{"formula": "HgZnTe2", "sg": "R3m", "xc": "DFT (PBE)", "cell length a [angstrom]": 4.536, "unit-cell edge length c [angstrom]": 22.28, "calculated density [g/cm³]": 6.539, "average nearest-neighbor distance [angstrom]": 2.732, "smallest interatomic separation [angstrom]": 2.674}
{"formula": "Ga2AlN3", "sg": "P63mc", "xc": "DFT (PBE)", "cell length a [angstrom]": 3.187, "unit-cell edge length c [angstrom]": 15.53}
{"formula": "TaRu2Al", "sg": "P4/mmm", "xc": "DFT (PBE)", "cell length a [angstrom]": 3.117, "unit-cell edge length c [angstrom]": 6.095}
{"formula": "SnSi3Ge4", "sg": "Pmm2", "xc": "DFT (PBE)", "cell length a [angstrom]": 4.064, "cell length b [angstrom]": 8.146, "unit-cell edge length c [angstrom]": 5.747}
{"formula": "β-W-type Nb3In", "xc": "DFT (PBEsol)", "cell length a [angstrom]": 5.259, "calculated density [g/cm³]": 8.986, "average nearest-neighbor distance [angstrom]": 2.707, "mean nearest-neighbour (NN) distance of indium for a coordination number of 12 [angstrom]": 2.940, "observed": "a = 5.303 Å (experimental column of Table I)"}
{"formula": "Ni", "sg": "Fm-3m", "xc": "DFT (PBEsol)", "cell length a [angstrom]": 3.464, "observed": "a = 3.52 Å (fcc, 298 K)"}
{"formula": "Zr4RuPt3Si4", "sg": "Pm", "xc": "DFT (PBE)", "cell length a [angstrom]": 6.639, "cell length b [angstrom]": 3.934, "unit-cell edge length c [angstrom]": 7.559}
{"formula": "Al2SbP", "sg": "R3m", "xc": "DFT (PBEsol)", "cell length a [angstrom]": 4.102, "unit-cell edge length c [angstrom]": 20.22, "calculated density [g/cm³]": 3.495, "average nearest-neighbor distance [angstrom]": 2.449, "smallest interatomic separation [angstrom]": 2.374}